Computed values

Task: estimate the r2SCAN result for Nd11S8Se8 in P-4.
Answer: cell volume per atom 25 Å³ per atom

Q: What does r²SCAN0 give for AcHf15LaO48Sr15 in P1?
A: The cell volume per atom is 14 Å³ per atom.

Q: What does r²SCANh give for AgBiCu23As7S32 in Cm?
A: The cell volume per atom is 19 Å³ per atom.

Task: estimate the r2SCAN result for CuIr2O6 in P321.
Answer: cell volume per atom 10 Å³ per atom

Task: estimate the r²SCANh result for O47Sb16SeW8 in P1.
Answer: cell volume per atom 15 Å³ per atom

Q: What does PBEsol give for Ni7Si8Zr4 in P-42m?
A: The cell volume per atom is 14 Å³ per atom.

In experiments on Pt3Zr (Pm-3m), the volume is 15.88 Å³/atom (diffraction).
Q: What does r2SCAN give for D024 Pt3Zr in P6_3/mmc?
A: The cell volume per atom is 16 Å³ per atom.

Q: What does HSE06 give for LiNbO3-type O3PbZn in R3c?
A: The cell volume per atom is 12 Å³ per atom.

Q: What does r2SCAN give for Lu5O18PbY6 in Pm?
A: The cell volume per atom is 15 Å³ per atom.

As measured, Ba2SiO4 (Pnma) has a volume of 15.84 Å³/atom (diffraction).
Q: What does r2SCAN give for orthorhombic Ba2SiO4 in Pnma?
A: The cell volume per atom is 16 Å³ per atom.

Measurements on Be2C (Fm-3m) find a volume of 6.77 Å³/atom (diffraction).
Task: estimate the r2SCAN result for beryllium carbide in Fm-3m.
Answer: cell volume per atom 7 Å³ per atom

Task: estimate the r2SCAN result for In3O6Sc in Ia-3.
Answer: cell volume per atom 13 Å³ per atom

Q: What does r2SCAN give for O5TeZr in P2_1/c?
A: The cell volume per atom is 12 Å³ per atom.

Q: What does r2SCAN give for AlMg2Rh in P6_3/mmc?
A: The cell volume per atom is 17 Å³ per atom.

Task: estimate the r2SCAN result for AgS3SrY in C2/m.
Answer: cell volume per atom 23 Å³ per atom

Experimentally, BeSiN2 (Pna21) has a volume of 8.36 Å³/atom (diffraction).
Task: estimate the r2SCAN result for orthorhombic BeSiN2 in Pna21.
Answer: cell volume per atom 8 Å³ per atom